monoclinic O6 Pb2 Sn1 Zr1 (space group Cm, no. 8) ((001) in-plane biaxial strain of -1.2%) was studied in PBEsol, where its hole mass (harmonic mean over directions) equals 0.631 m_e, its energy relative to the unstrained cell equals 3.440 meV/atom and its mean in-plane stress, positive in tension equals -3.041 GPa. CSi9 (space group R3m) was studied in MACE-MPA-0 (machine-learned potential), where its volume equals 19 Å³ per atom. trigonal As3 In6 P2 Sb1 (space group P3m1, no. 156) was studied in PET-OMAD-S (machine-learned potential), where its formation energy equals 0.0 eV per atom. In3Au5Se4 (space group C2/m) was studied in LAK (remark: doubtful), where its density of states within about 0.4 eV of the Fermi level equals 0.106 states/eV per atom. Within HSE06@PBE, triclinic O10 Pd1 Pt1 Se4 (space group P-1, no. 2) is found to have a calculated smallest direct gap of 2.225 eV. D022 NbAl3 (space group I4/mmm) was studied in PBEsol, where its volume equals 16 Å³ per atom. An atomically thin sheet of Se4 Sn1 Zr1 (in-plane strain: +1.2%, biaxial) was studied in r2SCAN, where its energy relative to the unstrained cell equals 2.727 meV/atom and its mean in-plane stress, positive in tension equals 0.864 N/m. rock-salt zirconium mononitride ((001) in-plane biaxial strain of -1.5%) was studied in r2SCAN, where its density of states within about 0.2 eV of the Fermi level equals 0.319 states/eV per atom, its mean Fermi velocity equals 10.47 10⁵ m/s, its energy relative to the unstrained cell equals 11.00 meV/atom and its mean in-plane stress, positive in tension equals -10.16 GPa. Within PBEsol, cubic stannous oxide (space group Fm-3m, no. 225) is found to have a bulk modulus of 107 GPa. Experimentally, SnO (P4/nmm) has a bulk modulus of 35 GPa. monoclinic I3 P3 Zr2 (space group Pm, no. 6) was studied in PBE+D3(BJ), where its formation energy equals -0.7 eV per atom. trigonal ordered Sc0.5In0.5N (space group P3m1, no. 156) ((0001) in-plane biaxial strain of +1.5%) was studied in LDA, where its mean electronic relative permittivity equals 7.055. Within PBEsol, monoclinic Hf1 Mo1 Si4 Zr2 (space group Pm, no. 6) is found to have a calculated band gap of 0.0 eV. orthorhombic dicobalt carbide (space group Pnnm, no. 58) was studied in r2SCAN, where its density of states within about 0.2 eV of the Fermi level equals 0.892 states/eV per atom. Within HSE06, trigonal Ga2 N3 Sc1 (space group P3m1, no. 156) is found to have a calculated band gap of 3.2 eV. tetragonal Al3 Cu1 Ni2 (space group P4mm, no. 99) (+0.8% axial strain in the [001] direction) was studied in PBEsol, where its lattice constant a equals 3.014 Å, its lattice constant c equals 8.208 Å, its density equals 5.834 g/cm³, its mean distance to the nearest neighbour equals 2.449 Å, its shortest distance from Ni to its first shell of neighbours equals 2.387 Å and its longest distance from Ni to its first shell of neighbours equals 3.014 Å. Within MACE-MPA-0+D3(BJ) (machine-learned potential), 3C-carborundum ((001) in-plane biaxial strain of -2%) is found to have an energy relative to the unstrained cell of 9.788 meV/atom and a mean in-plane stress, positive in tension of -7.767 GPa. cubic Cu1 Zr1 (space group Pm-3m, no. 221) (+2% biaxial strain parallel to (111), zero out-of-plane strain) was studied in PBE, where its mean Fermi velocity equals 2.817 10⁵ m/s. Within r2SCAN, rhombohedral C2 Ga1 V1 (space group R3m, no. 160) (cell parameters taken from AlVC2) is found to have a calculated smallest direct gap of 1.581 eV. Within PBEsol, hexagonal Ag1 La1 O2 (space group P-6m2, no. 187) ((0001) in-plane biaxial strain of -1.5%) is found to have a calculated band gap of 0.0 eV. Within optB86b-vdW, trigonal Ag1 Au1 In1 Pd1 (space group P3m1, no. 156) is found to have a density of states within about 0.2 eV of the Fermi level of 0.340 states/eV per atom and a mean Fermi velocity of 8.867 10⁵ m/s. Within MACE-MPA-0+D3(BJ) (machine-learned potential), paraguanajuatite (bismuth triselenide) (at a pressure of 3 GPa) is found to have a lowest optical phonon at the zone centre (negative if imaginary) of 50.14 cm⁻¹. CaMgNH (space group C2) was studied in r2SCAN, where its volume equals 13 Å³ per atom. wurtzite CdSe (space group P63mc) was studied in PBEsol+D3, where its elastic constant C33 equals 85.50 GPa, its elastic constant C44 equals 12.28 GPa, its Poisson's ratio (Hill average) equals 0.389, its longitudinal speed of sound in a polycrystal equals 3.622 km/s, its transverse speed of sound in a polycrystal equals 1.544 km/s and its elastic Debye temperature equals 173.0 K. In the lab, it shows a C33 of 84.5 GPa (at room temperature, on a single crystal), a C44 of 13.17 GPa (hexagonal), a Poisson's ratio of 0.37, a longitudinal speed of sound of 3.63 km/s, a transverse speed of sound of 1540 m/s (hexagonal, class 6mm, piezoelectrically stiffened shear mode v4D) and a Debye temperature of 181 K. tetragonal As6 Ga7 Sb1 (space group I-4m2, no. 119) was studied in PET-OMat-S (machine-learned potential), where its formation energy equals -0.3 eV per atom. NaS (space group Pm-3m) (at 6 GPa) was studied in PET-OMat-S (machine-learned potential), where its enthalpy relative to the P63/mmc structure equals 302.7 meV/atom. awaruite (FeNi3) (+1.5% axial strain in the [001] direction) was studied in PBEsol, where its density equals 9.039 g/cm³, its mean distance to the nearest neighbour equals 2.453 Å, its shortest distance from Fe to its first shell of neighbours equals 2.453 Å, its longest distance from Fe to its first shell of neighbours equals 2.478 Å and its mean transverse strain equals -0.514 %. Al4PAs2Sb (space group Pmm2) (-1% uniaxial strain along [001]) was studied in PBEsol, where its calculated smallest direct gap equals 0.841 eV. monoclinic Mg5 O6 Zn1 (space group C2/m, no. 12) (applied [001]–[010] shear of +4.5%) was studied in PBEsol+U, where its energy relative to the unstrained cell equals 5.413 meV/atom and its shear stress equals 4.160 GPa. Within PBEsol, tetragonal ordered Mg0.5Hg0.25Zn0.25O (space group P4/mmm, no. 123) is found to have a volume of 11 Å³ per atom. Within AM05, orthorhombic S1 Te2 Zn3 (space group C222, no. 21) is found to have an electron effective mass of 0.11 electron masses. Within PBEsol, vanadium(IV) oxide(R) ((001) in-plane biaxial strain of +2.4%) is found to have a lattice constant a of 4.649 Å, a lattice constant c of 2.759 Å, a density of 4.620 g/cm³, a mean distance to the nearest neighbour of 1.909 Å, a shortest distance from V to its first shell of neighbours of 1.909 Å and a longest distance from V to its first shell of neighbours of 1.968 Å. In the lab, unstrained VO2 (rutile, P42/mnm) shows a = 4.54 Å (X-ray diffraction). In the lab, unstrained VO2 (tetragonal, P42/mnm) shows a density of 4.65 g/cm³ (theoretical density). Within vdW-DF-C09, tetragonal Nb1 O6 Pb2 Zr1 (space group P4mm, no. 99) is found to have a calculated band gap of 0.0 eV.